First-principles data

PtPdSi (space group I-4m2), neutral Pd-on-Pt antisite, 24-atom cell, from the pure elements by GGA-PBEsol → ΔEf 0.16 eV
SnP (space group P-3m1), lead substituting for tin (PbSn), substitution level 1/18 by GGA-PBE → cell parameter a 4.171 Å, c-axis lattice parameter 6.983 Å, average nearest-neighbor distance at the 3-coordinate dopant site 2.791 Å, change in average atomic volume 0.865 %
cubic SrTiO3 (space group Pm-3m) by PBE+U → mean atomic volume 12.4 Å³ per atom [measured: volume = 11.85 Å³/atom (diffraction)]
InGa5As2PSb3 (space group Cm) by HSE (remark: doubtful: it includes the strain energy of another functional's geometry) → excess enthalpy over a mechanical mixture of Cm InGa5As3Sb3 and Cm InGa5P3Sb3 3.745 meV per atom
Sc2FeCoO6 (space group R3) by GGA-PBEsol → C44 90.98 GPa, maximum zone-centre phonon frequency ω_max of the modelled cell 643.4 1/cm, largest on-site spin moment 3.648 Bohr magnetons
ordered Hf0.5Zr0.5Si (100) (space group P21/m), 5.3 Å thick film by r²SCAN (remark: doubtful: it includes the strain energy of another functional's geometry) → surface energy per unit area 1.84 J/m^2
In2GaSe3, sheet by GGA-PBEsol → ionization energy 5.91 eV
ordered SrHf0.5Zr0.5O3 (space group I4/m) by GGA-PBE (remark: doubtful: it includes the strain energy of another functional's geometry) → excess enthalpy over a mechanical mixture of I4/mcm SrHfO3 and I4/mcm SrZrO3 0.227 meV per atom
Bi3SbSe2Te4 (space group Cm), (010) surface, 6.4 Å film by GGA-PBEsol → surface energy per unit area 0.51 J/m^2
Ta3Hf2C5 (space group Cm) by PW91 → DOS within ~0.4 eV of EF 0.591 states/eV per atom
Al3N2As (space group P3m1) by GGA-PBEsol → cell parameter a 3.288 Å, c-axis lattice parameter 8.742 Å, ρ_calc 3.729 g/cc, nearest-neighbor distance averaged over all atoms 1.991 Å, shortest interatomic distance d_min 1.890 Å
ordered MgS0.5Se0.5 (11-20) (space group P3m1), 4.1 Å thick film by HSE06@PBE → ionization energy 7.15 eV